Crystal & Symmetry & Case & measured & Functional & Result \\
\hline
InGaNAs & #160 & at 8 GPa & - & DFT-PBE & a 3.707 Å; c lattice constant 18.29 Å; D_calc 6.262 g/cm^3; mean nearest-neighbour distance 2.110 Å; shortest As–X distance (X in the first shell) 2.353 Å; d_max from As to its first coordination shell 2.583 Å \\
BiIn2SbTe6 & R3m & -1% biaxial strain in the (001) plane & - & SevenNet-0+D3(BJ) (machine-learned potential) & strain energy 1.014 meV/atom; direction-averaged in-plane stress σip (positive for tension) -0.522 GPa \\
A15 V₃Au & - & - & V3Au (Pm-3m): volume 15.57 Å³/atom (diffraction) & vdW-DF-cx & volume 14.1 Å^3/atom \\
NiCu₂Sn & #59 & - & - & DFT (LDA) & electronic density of states near the Fermi level (within about 0.2 eV) 0.422 states/eV per atom \\